First-principles data

Within PBE+D3(BJ), ordered Sn₀.₅Ge₀.₅O₂ (I-4m2) (+2.4% uniaxial strain along [001]) (remark: without LO-TO splitting) is found to have a top optical phonon of 760 cm⁻¹.
Within GGA-PBE, half-Heusler ScPtSb (F-43m) is found to have a shear modulus (Hill average) of 53.91 GPa, a Young's modulus (Hill average) of 139.5 GPa, an elastic constant C11 of 171.2 GPa, an elastic constant C12 of 83.69 GPa and an elastic constant C44 of 61.95 GPa.
HfSnO₄ (Cmmm) was studied in GGA-PBEsol, where its energy of formation equals -2.70 eV per atom.
Within PET-OMat-S (machine-learned potential), PtAl2 (I4/mmm) (-3% biaxial strain in the (001) plane) is found to have a volume of 14.7 Å³ per atom. Experiment gives unstrained PtAl2 (Fm-3m) a volume of 17.20 Å³/atom (diffraction).
Within MACE-MPA-0 (machine-learned potential), rhombohedral BiFeO₃ (+1% biaxial strain in the (0001) plane) is found to have a volume of 13.3 Å³ per atom. In the lab, unstrained BiFeO3 (R3c) shows a volume of 12.48 Å³/atom (diffraction).
Ba₂CaTi₃O₉ (P-3m1) (on the lattice of Ba2SrTi3O9) was studied in r²SCAN, where its mean electron mass equals 0.63 electron masses.
Within GGA-PBE, GeBi2STe3 (Imm2) is found to have a volume of 33.3 Å³ per atom.
Ti2HfCN2 (P3m1) was studied in TPSS, where its density of states within about 0.2 eV of the Fermi level equals 0.368 states/eV per atom.
Within GGA-PBE, Sn3SiO8 (R-3) (+3% biaxial strain in the (10-10) plane, other dimensions held) is found to have a mean distance to the nearest neighbour of 1.948 Å, a shortest distance from Si to its first shell of neighbours of 1.861 Å and a longest distance from Si to its first shell of neighbours of 1.905 Å.
NiSe (P4₂/mmc) (-3% uniaxial strain along [001]) was studied in r²SCAN, where its mean transverse strain equals 1.391 %.
HfZrTiN₃ (I4mm) (+1.5% biaxial strain in the (100) plane) was studied in GGA-PBEsol, where its volume equals 11.2 Å³ per atom.
CsSrFeO₃ (Cmce) was studied in PBE+U, where its volume equals 18.5 Å³ per atom.
ordered Mg₀.₅Cd₀.₅Se (P3m1) was studied in GGA-PBE, where its volume equals 28.2 Å³ per atom.
Within r²SCAN, ordered InSe₀.₅S₀.₅ (P3m1) (remark: doubtful: it includes the strain energy of another functional's geometry) is found to have an energy of formation of -0.68 eV per atom.
Within r²SCAN, Ti₃Hf₂W₃Si₈ (Pmm2) (remark: doubtful: it includes the strain energy of another functional's geometry) is found to have an energy of formation of -0.25 eV per atom.
Within GFN1-xTB (tight binding), Al₃P₂As (Imm2) is found to have a volume of 21.4 Å³ per atom.
KBiHf2O6 (Amm2) (at 15 GPa) was studied in rSCAN (remark: doubtful), where its mean electron mass equals 1.01 electron masses.
La₂TiMnO₆ (Fm-3m) was studied in WC, where its net moment equals 0.10 μB per atom.
Within PBE+D3(BJ), BiSbTe3 (P21/m) (-1% biaxial strain in the (001) plane) is found to have a lattice constant a of 7.409 Å, a lattice constant b of 4.266 Å, a lattice constant c of 10.58 Å, a density of 7.271 g/cm³, a mean distance to the nearest neighbour of 3.012 Å and a shortest distance from Te to its first shell of neighbours of 2.931 Å.
MgZn₃S₂Se₂ (P3m1) was studied in r²SCAN (remark: without LO-TO splitting), where its top optical phonon equals 368 cm⁻¹.
Within MACE-MPA-0 (machine-learned potential), L12 Pt₃Ga is found to have a bulk modulus of 212 GPa.
Within vdW-DF-cx, ordered KCl₀.₅Br₀.₅ (R-3m) (-1.5% uniaxial strain along [11-20]) is found to have a lowest optical phonon at the zone centre (negative if imaginary) of 88.04 cm⁻¹.
Within GGA-PBEsol, Li₂VNbO₆ (R-3) (on the lattice of Li2TaNbO6) is found to have a calculated band gap of 1.12 eV.
Sr₂CuO₃ (Immm) (+0.75% uniaxial strain along [010]) was studied in revTPSS, where its density of states within about 0.2 eV of the Fermi level equals 0.117 states/eV per atom.
ordered W₀.₅Mo₀.₅ (Amm2) was studied in GGA-PBEsol, where its longest distance from W to its first shell of neighbours equals 2.726 Å.
ordered PdGe₀.₅Si₀.₅ (Pmn2₁) was studied in SevenNet-l3i5 (machine-learned potential), where its shear modulus (Hill average) equals 29.85 GPa, its Young's modulus (Hill average) equals 83.46 GPa, its Poisson's ratio (Hill average) equals 0.398, its longitudinal speed of sound in a polycrystal equals 4.644 km/s, its transverse speed of sound in a polycrystal equals 1.912 km/s and its elastic Debye temperature equals 255.9 K.
Within PET-OMat-S (machine-learned potential), CoCuAl (P3m1) is found to have a lowest optical phonon at the zone centre (negative if imaginary) of 112.1 cm⁻¹.
SnS2 (Fd-3m) was studied in GW (G0W0@PBE), where its calculated band gap equals 1.80 eV. As measured, SnS2 (P-3m1) has a band gap of 2.17 eV.
Within PBE+D3, CsCl-type SrCd is found to have a bulk modulus of 23 GPa.
Within GGA-PBEsol, Co₃NiC₂ (Pm) (+2.4% biaxial strain in the (001) plane) is found to have a lattice constant a of 4.395 Å, a lattice constant b of 2.910 Å, a lattice constant c of 4.248 Å, a density of 7.933 g/cm³, a mean distance to the nearest neighbour of 1.875 Å and a shortest distance from Ni to its first shell of neighbours of 1.915 Å.
Within PW91, willemite-II Si₃N₄ is found to have a calculated band gap of 4.06 eV. Experimentally, Si3N4 (amorphous) has a band gap of 5.0 eV (stoichiometric).
InCuS (Cmme) was studied in GGA-PBE, where its density of states within about 0.4 eV of the Fermi level equals 0.205 states/eV per atom.